Task: estimate the PET-OMAD-S (machine-learned potential) result for delafossite silver indium oxide ((11-20) plane strained biaxially by +0.8%).
Answer: V/N 14.8 Å^3/atom
Experimentally, unstrained AgInO2 (R-3m) has a volume of 14.63 Å³/atom (diffraction).

Task: estimate the SevenNet-l3i5 (machine-learned potential) result for PbVO2H (space group P4/mmm, no. 123) (fixed BaVO2H cell).
Answer: frequency of the lowest Γ-point optical mode (negative values denote imaginary frequencies) -476.3 cm^-1

Task: estimate the PBEsol result for FrScS2 (space group P63/mmc).
Answer: E_f -1.71 eV per atom

Task: estimate the r²SCAN result for Rb4PbP2 (space group R-3m, no. 166).
Answer: frequency of the lowest Γ-point optical mode (negative values denote imaginary frequencies) -168.0 cm^-1

Task: estimate the PBEsol+DMFT result for RhInO4 (space group P21/c, no. 14).
Answer: maximum long-time d-shell magnetic moment in the paramagnetic phase 0.535 μ_B, maximum short-time (τ = 0) d-shell moment 1.557 μ_B and quasiparticle mass enhancement 1.376

Task: estimate the PET-OMAD-S (machine-learned potential) result for PbHgSTe (space group Pmm2, no. 25) (fixed CdHgSTe cell).
Answer: frequency of the lowest Γ-point optical mode (negative values denote imaginary frequencies) -66.23 cm^-1

Task: estimate the r²SCAN result for Ag2TiSTe2 (space group Cmc21) (remark: doubtful: a reported test of magnetic order or of stability may not show what is said of it).
Answer: maximum phonon frequency at Γ (simulation cell) 396.8 cm^-1

Task: estimate the MACE-MPA-0 (machine-learned potential) result for Ti5Ni3 (space group P4/mmm, no. 123).
Answer: E_f -0.30 eV per atom

Q: What does PBEsol give for Hf2N (dihafnium nitride) (space group R-3m, no. 166)?
A: The ρ0λ along c is 7.909 10⁻¹⁶ Ω m² and the structural energy difference relative to the P-3m1 form is 62.60 meV/atom.

Q: What does r2SCAN+D3(BJ) give for PtS2Cl2 (space group C2/m, no. 12) (+2.4% strain applied along the [010] axis)?
A: The frequency of the lowest Γ-point optical mode (negative values denote imaginary frequencies) is 103.9 cm^-1.

Q: What does PBEsol give for Na3AuO (space group Pm-3m, no. 221) (biaxially strained by +3% in the (001) plane, cell otherwise fixed)?
A: The E_strained − E_unstrained is 8.134 meV/atom and the mean in-plane stress σ∥ (positive = tensile) is 2.164 GPa.

Q: What does r²SCAN give for Ga4P2AsSb (space group P3m1, no. 156) (-2% strain applied along the [1-100] axis) (remark: without LO-TO splitting)?
A: The ω_max(Γ) is 369 cm^-1.

Q: What does MACE-MPA-0 (machine-learned potential) give for Sr2N2Cl (space group C2/c, no. 15) ((001) plane strained biaxially by -2%)?
A: The V/N is 20.2 Å^3/atom.

Q: What does PBEsol give for NaSbS2 (sodium antimony disulfide) (space group C2/c, no. 15)?
A: The mean distance d_avg of the 2 nearest atoms from the Sb site is 2.490 angstrom.

Task: estimate the PET-MAD-S 1.6 (machine-learned potential) result for BaSr3Ni4Si4 (space group I4mm) (at 1 GPa).
Answer: V/N 23.7 Å^3/atom

Task: estimate the PBEsol result for ZnGaSbTe (space group R3m, no. 160).
Answer: frequency of the lowest Γ-point optical mode (negative values denote imaginary frequencies) 40.92 cm^-1, direction-averaged lattice contribution to the thermal conductivity at 300 K 15.33 W/m·K, κph(300 K) perpendicular to the c axis 15.46 W/m·K, κL along the c axis at 300 K 15.08 W/m·K and lattice thermal conductivity (κxx + κyy + κzz)/3 at 300 K with one isotope per element 15.78 W/m·K

Q: What does r²SCAN give for In4Al2PSb5 (space group P3m1, no. 156)?
A: The D_calc is 5.050 g/cm^3, the ⟨dNN⟩ is 2.703 angstrom, the lattice parameter a is 4.450 angstrom, the unit cell dimension c is 22.11 angstrom and the mean distance d_avg of the 4 nearest atoms from the In site is 2.778 angstrom.

Task: estimate the r²SCAN result for Al5P2SbAs2 (space group C2).
Answer: hole eff. mass (directional harmonic avg.) 0.357 m_0, maximum phonon frequency at Γ (simulation cell) 414.7 cm^-1 and energy relative to the composition-weighted average of Al5P2As3 and Al5P2Sb3 in their C2 forms 10.38 meV/atom

Q: What does LDA give for Sr2Nb2O7 (strontium pyroniobate) (space group C2/m, no. 12) (remark: doubtful)?
A: The hole eff. mass (directional harmonic avg.) is 1.690 m_0.

Q: What does r²SCAN give for Ti2VAlC2 (space group P3m1, no. 156) (fixed Ti2NbAlC2 cell)?
A: The ⟨dNN⟩ is 2.236 angstrom and the mean first-shell distance ⟨R⟩ for the V site is 2.122 angstrom.

Task: estimate the MS0 result for CuNiGaAl (space group P4mm, no. 99).
Answer: V/N 12.3 Å^3/atom

Q: What does HSE06 give for MoCr5 (space group C2/m, no. 12)?
A: The V/N is 11.9 Å^3/atom.

Q: What does HSE06 give for Ruddlesden-Popper Sr3Fe2O6 (remark: not the ground state)?
A: The net magnetic moment μ is 0.91 μ_B/atom.

Q: What does sX-LDA give for BeSnP2 (space group I-42d)?
A: The calculated Eg is 1.32 eV.